Computed values

The (1 1 0) facet of tetragonal ZrWTe₈ [No. 89] (film 13.7 angstroms in thickness) was studied in DFT-PBE, where its density of states within about 0.2 eV of the Fermi level equals 0.360 states/eV per atom.

orthorhombic HfTa₂Nb₂C₅ [No. 44] was studied in LAK, where its density of states within about 0.4 eV of the Fermi level equals 0.286 states/eV per atom.

A substitutional Br impurity at the O site (Br_O) (site 1 of 4) in monoclinic ordered LuTa₀.₅Nb₀.₅O₄ [No. 3] (on 1 of 16 sublattice sites) was studied in r2SCAN+rVV10, where its net spin moment of the cell equals 1 μB and its largest spin moment on one atom equals 0.379 μB.

Within PBE0@PBE, the (112̄0) facet of hexagonal ZrSiC₂ [No. 186] (film 8.2 angstroms in thickness) (remark: doubtful: the cells may differ in a second way, such as a distortion that only some of them made, so their differences needn't come from the stated change) is found to have a calculated band gap of 2.3 eV.

A substitutional P impurity at the S site (P_S) in cubic Ta₅AuS [No. 216] (on 1 of 4 sublattice sites) was studied in DFT-PBE, where its substitution energy equals 0.0 eV.

Within DFT-HSE06, zinc-blende AlP [F-43m] is found to have a calculated band gap of 2.3 eV. Experimentally, AlP (F-43m) has a band gap of 2.5 eV.

Within DFT-PBE, a neutral Ga-site vacancy (V_Ga) (site 3 of 5) in monoclinic ordered In₀.₃₇₅Ga₀.₆₂₅Sb [No. 6] (32-atom host supercell) is found to have a mean outward shift of the defect site's first shell of neighbours of -0.270 Å and a largest shift of a host atom of 0.466 Å.

Within DFT (LDA), the (0 0 1) facet of stishovite (SiO₂) (film 4.0 angstroms in thickness) is found to have an ionization potential of 7.1 eV. Experiment gives SiO2 (amorphous) an ionisation energy of 9.4 eV.

Within DFT (LDA), a neutral Sn-on-S antisite (Sn_S) (site 3 of 3) in trigonal Hf₂SnS₆ [No. 164] (36-atom host supercell, chemical potentials taken from the elemental phases) (remark: doubtful: it includes the strain energy of another functional's geometry) is found to have a formation energy of 3.8 eV.

Within DFT-PBEsol, the (11-20) surface of Zr2CS MAX phase [P63/mmc] (5.1 Å film) is found to have a density of states within about 0.2 eV of the Fermi level of 0.448 states/eV per atom.

Within DFT-PBEsol, monoclinic AuCuAl₂ [No. 11] is found to have a density of states within about 0.2 eV of the Fermi level of 0.230 states/eV per atom.

Within DFT-PBE, the (100) surface of In2S2Se [C2] (9.9 Å film) is found to have a mean distance to the nearest neighbour of 2.545 Å, a distance between the film's outermost nuclei of 8.251 Å and a shortest distance between two atoms of 2.490 Å.

Within PBE+D3(BJ), a neutral P-site vacancy (V_P) in GaP (P-rich case, periodic cell with 32 atoms) is found to have a formation energy of 3.6 eV.

Within PBE+D3, a two-dimensional structure of Sb₂Te₃ is found to have an ionization potential of 4.9 eV.

Within WC, the (1 0 0) facet of monoclinic WAs₂ [No. 12] (film 4.0 angstroms in thickness) is found to have a density of states within about 0.2 eV of the Fermi level of 0.594 states/eV per atom.

Within DFT-PBEsol, a substitutional Pb impurity at the Ga site (Pb_Ga) (site 3 of 3) in triclinic ordered Ga₀.₇₅Al₀.₂₅As₀.₅P₀.₅ [No. 1] (on 1 of 12 sublattice sites) (remark: doubtful: the moment doesn't fit the electron count, so bands are partly filled on this k-mesh) is found to have a net spin moment of the cell of 0.552 μB and a largest spin moment on one atom of 0.049 μB.